DFT results

GaAl3N4 [P-43m] by LAK => computed bandgap 4.4 eV [measured: Al0.75Ga0.25N (alloy, wurtzite, P63mc): band gap = 5.25 eV (film, 300 K, deep-UV photoluminescence)]
AlSb by WC => computed bandgap 1.1 eV [measured: band gap = 1.58 eV (zincblende, 300 K)]
SnS<sub>2</sub> [I4/m, #87], +1.5% [001] uniaxial strain by HSE06@PBE => computed bandgap 1.0 eV [measured: unstrained SnS2 (CdI2 type, berndtite, P-3m1): band gap = 2.2 eV]
HfTaSnS<sub>6</sub> [P3m1, #156], under an applied pressure of 2 GPa by PBE+D3(BJ) => computed bandgap 0.0 eV
Bi3SbTe6 [R3m], -0.5% biaxial strain in the (0001) plane by r2SCAN+D3(BJ) => computed bandgap 0.6 eV
wurtzite ZnSe [P6<sub>3</sub>mc, #186] by HSE06@PBE => computed bandgap 2.5 eV [measured: band gap = 2.79 eV (wurtzite, 0 K)]
WSi<sub>3</sub>O<sub>8</sub> [C2, #5] by PBE => computed bandgap 1.3 eV
Cd<sub>2</sub>HfSnO<sub>6</sub> [I4/m, #87] by vdW-DF-cx => computed bandgap 1.1 eV
SnGe3S4 [C2/m], -3% biaxial strain in the (001) plane by LDA => computed bandgap 0.0 eV [measured: Ge0.75Sn0.25S (Pnma): band gap = 1.4 eV (nanostructure, diffuse reflectance)]
LiPN2 [I-42d], -1% biaxial strain in the (001) plane by HSE06@PBE => computed bandgap 5.1 eV
GaSb, fixed AlSb cell by PBE => computed bandgap 0.0 eV [measured: unstrained GaSb (F-43m): band gap = 0.73 eV (298 K)]
AgCrO2 [C2/m], +1.5% biaxial strain in the (010) plane by LDA => computed bandgap 0.3 eV [measured: unstrained AgCrO2 (R-3m): band gap = 1.68 eV]
Mg<sub>2</sub>InVO<sub>6</sub> [Cc, #9] by HSEsol => computed bandgap 3.5 eV
TiNbB2 [P4/mmm] by PBE => computed bandgap 0.0 eV
PbPS<sub>3</sub> [P2<sub>1</sub>/c, #14] by r2SCANh => computed bandgap 3.1 eV [measured: band gap = 2.46 eV (monoclinic)]
ordered AlSe<sub>0.75</sub>S<sub>0.25</sub>, ultrathin sheet by HSE06@PBE => computed bandgap 2.7 eV
β-quartz GeO<sub>2</sub> by PBE => computed bandgap 3.2 eV [measured: GeO2 (rutile, P42/mnm): band gap = 4.68 eV (10 K, optical absorption)]
ordered PdTe<sub>0.5</sub>Se<sub>0.5</sub>S [Pc, #7], +1.2% [001] uniaxial strain by r²SCAN => computed bandgap 0.5 eV
InGaZnO4 [R3m] by PBE => computed bandgap 1.3 eV [measured: InGaZnO4 (R-3m): band gap = 3.5 eV (single crystal)]
CdZnMo2O8 [P2] by PBEsol => computed bandgap 2.2 eV
MgZnO2 [Pmmn] by HSE06@PBE => computed bandgap 4.3 eV [measured: Mg0.5Zn0.5O (alloy): band gap = 4.5 eV (film)]
ordered AlTe<sub>0.5</sub>Se<sub>0.25</sub>S<sub>0.25</sub> [P3m1, #156], fixed Ga<sub>4</sub>Te<sub>2</sub>SeS cell by LDA => computed bandgap 0.6 eV
ordered Ge<sub>0.5</sub>Si<sub>0.5</sub>O<sub>2</sub> [C222<sub>1</sub>, #20] by LDA => computed bandgap 4.2 eV
ordered Ge<sub>0.2</sub>Si<sub>0.8</sub>C [Cm, #8] by PBE => computed bandgap 0.0 eV
monoclinic HfO<sub>2</sub> [P2<sub>1</sub>/c, #14], +3% [010] uniaxial strain by HSE06@PBE => computed bandgap 5.9 eV [measured: unstrained HfO2 (monoclinic, P21/c): band gap = 5.7 eV]
Zr<sub>3</sub>N<sub>2</sub>O<sub>3</sub> [Cmc2<sub>1</sub>, #36], biaxially strained by -1.5% in the (001) plane by PBE => computed bandgap 2.8 eV
Ti<sub>2</sub>WNiSi<sub>4</sub> [Pm, #6], biaxially strained by -1.2% in the (001) plane by PBEsol => computed bandgap 0.0 eV
Ru<sub>2</sub>Ge<sub>3</sub> [P-4c2, #116], biaxially strained by +1.5% in the (001) plane by mBJ => computed bandgap 0.2 eV [measured: unstrained Ru2Ge3 (high-temperature, P-4c2): band gap = 0.34 eV (thermal gap)]
Sn<sub>2</sub>PtS<sub>5</sub>Se [P3m1, #156], +0.5% [0001] uniaxial strain by PBE+D3(BJ) => computed bandgap 0.5 eV
CuCrHfSe4 [P2/m], -1% uniaxial strain along [001] by HSE06 (remark: doubtful: the step to a band edge, which was taken from another method's bands, may not hold here) => computed bandgap 0.7 eV
CrSb<sub>2</sub> [Fdd2, #43], biaxially strained by +1.5% in the (010) plane by PBE => computed bandgap 0.0 eV [measured: unstrained CrSb2 (Pnnm): band gap = 0.16 eV (300 to 550 K, thermal gap, resistivity versus temperature)]
ordered Zr<sub>0.75</sub>Hf<sub>0.25</sub>S<sub>2</sub> [P-4m2, #115] by PBEsol => computed bandgap 0.7 eV